Task: estimate the PET-OMAD-S (machine-learned potential) result for SiC in P63/mmc.
Answer: E − E_ZB 727.1 meV atom⁻¹

Task: estimate the HSE06@PBE result for La2TeO6 in R-3.
Answer: calculated smallest direct gap 5.997 eV
In experiments on La2TeO6 (P212121), the band gap is 4.3 eV (powder, diffuse reflectance).

Q: What does r2SCAN+D3(BJ) give for trigonal ordered GaSe₀.₆₂₅S₀.₃₇₅ in P3m1, #156 (+0.5% biaxial strain in the (0001) plane)?
A: The strain along the (0001) plane normal is -0.262 %.

Task: estimate the MACE-MPA-0 (machine-learned potential) result for orthorhombic Nb₂O₅ in Pbam, #55.
Answer: structural energy difference relative to the Pmm2 form 20.21 meV atom⁻¹